First-principles data

Ag2BGaO4 (space group I-4) / HSE06 hybrid DFT / calculated band-gap energy 2.07 eV
AgCdHgInS4 (space group Pc) / r²SCAN+rVV10 / bulk modulus K 62 GPa
tricesium phosphate (space group Pnma) / r2SCAN meta-GGA / optical dielectric constant 2.70 / min. optical phonon freq. (Γ point) 30 cm-1 / highest Γ-point phonon frequency including LO–TO splitting 1034 cm-1
NiGeS (space group Pbca) / r²SCAN+rVV10 / mass per unit volume 6.12 g/cc / decomposition energy ΔEd (compound minus competing phases) -75 meV atom⁻¹ / cohesive energy per atom 4.46 eV per atom
NO2SY3 (space group P63/mmc) / HSE06 hybrid DFT / calculated band-gap energy 3.27 eV
Be2S5Zn3 (space group Cm) / r2SCAN meta-GGA / mass per unit volume 3.58 g/cc / decomposition energy ΔEd (compound minus competing phases) 26 meV atom⁻¹ / cohesive energy per atom 3.73 eV per atom
S2Sb2Se (0001) (space group R-3m) / r²SCAN+rVV10 / surface energy 0.15 J/m²
BiGaO6SrTi (010) (space group Pm) / r2SCAN meta-GGA / surface energy 1.08 J/m²
Fe3Al2Si3O12 (space group Ia-3d) / r²SCAN+U / volume per atom 9.6 Å3/atom [measured: volume = 9.57 Å³/atom (293 K, diffraction)]
Ag4Bi2O5 (space group Pnna), temperature: 300 / r²SCAN+rVV10 / maximum directional lattice thermal conductivity at room temperature from the Boltzmann transport equation with r2SCAN 1.20 W m-1 K-1 / average lattice thermal conductivity κL at room temperature without isotope scattering (Boltzmann transport equation, r2SCAN) 0.99 W m-1 K-1 / four-phonon scattering rate of heat-carrying phonons normalized to their total rate at room temperature (Boltzmann equation, r2SCAN functional) 16.3 % / thermal-conductivity-weighted median phonon mean free path at room temperature from r2SCAN BTE calculations 8.2 nm / lattice thermal conductivity κa at room temperature from r2SCAN BTE calculations 1.20 W m-1 K-1 / component of the lattice thermal conductivity tensor along b at room temperature (DFT-r2SCAN, BTE) 0.84 W m-1 K-1
AgKTe (space group P63/mmc) / r²SCAN+rVV10 / net magnetic moment μ 0.00 μB per atom
Ca4GeSi3N8 (space group P-4) / r2SCAN meta-GGA / ΔEf -1.27 eV per atom
AlLaO6SrTi (211) (space group F-43m) / r2SCAN meta-GGA / surface energy 1.52 J/m²
CaFe3Na4O16P4 (space group P-1) / r²SCAN+U / calculated band-gap energy 3.31 eV
Ge3Si4Sr (space group R-3m) / DFT (PBEsol) / ΔEf -0.16 eV per atom
BaCdGeS4 (space group Fdd2) / r²SCAN+rVV10 / mass per unit volume 4.06 g/cc / decomposition energy ΔEd (compound minus competing phases) -18 meV atom⁻¹ / cohesive energy per atom 4.05 eV per atom [measured: density = 3.96 g/cm³ (orthorhombic, directly measured, not X-ray)]